ZnCdIn4O8 (space group F-43m); r²SCAN; cell volume per atom 13 Å³/atom
chalcopyrite CuAlSe2 (space group I-42d); PET-OMat-S (machine-learned potential); cell volume per atom 22 Å³/atom [lab value: volume = 21.54 Å³/atom (diffraction)]
4H-GeC, initial space group P63mc; GFN1-xTB (tight binding); cell volume per atom 12 Å³/atom
Ta₃WC₂N₂ (space group Cm); PET-OMAD-S (machine-learned potential); cell volume per atom 11 Å³/atom
Cs₂SnClI₅ (space group I4mm), P = 4 GPa; revPBE; cell volume per atom 38 Å³/atom
In6Se7 (space group P21/m), +1% uniaxial strain along [100]; r²SCAN; cell volume per atom 26 Å³/atom [lab value: unstrained In6Se7 (P21): volume = 25.55 Å³/atom (diffraction)]
ErZrFe₂Zn (space group P4₂/mnm); PBE; cell volume per atom 18 Å³/atom
In₂AlP₃ (space group Imm2); r²SCAN; cell volume per atom 24 Å³/atom
InGaN₂ (space group P3m1), -1.5% strain applied along the [112̄0] axis; GFN1-xTB (tight binding); cell volume per atom 15 Å³/atom
In4AlP5 (space group R3m), -3% biaxial strain in the (0001) plane; GFN1-xTB (tight binding); cell volume per atom 24 Å³/atom
B₅Al₃N₈ (space group P3m1); PBEsol; cell volume per atom 8 Å³/atom
fluorite-type Al₂Cu, -0.5% (111) biaxial strain; PET-MAD-S 1.6 (machine-learned potential); cell volume per atom 16 Å³/atom [lab value: unstrained Al2Cu (I4/mcm): volume = 14.96 Å³/atom (diffraction)]
NaCl-type YS; PW91; cell volume per atom 21 Å³/atom [lab value: volume = 20.65 Å³/atom (diffraction)]
AlAsSe2Te2 (space group P-6m2); PBE+D3(BJ); cell volume per atom 23 Å³/atom
LiGaO₂ (space group P6₃/mmc); PET-MAD-S 1.6+D3(BJ) (machine-learned potential); cell volume per atom 11 Å³/atom [lab value: LiGaO2 (Pna21): volume = 10.75 Å³/atom (diffraction)]
HfZrNb₂N₄ (space group Pmmm), +1.5% (100) biaxial strain; PBE; cell volume per atom 12 Å³/atom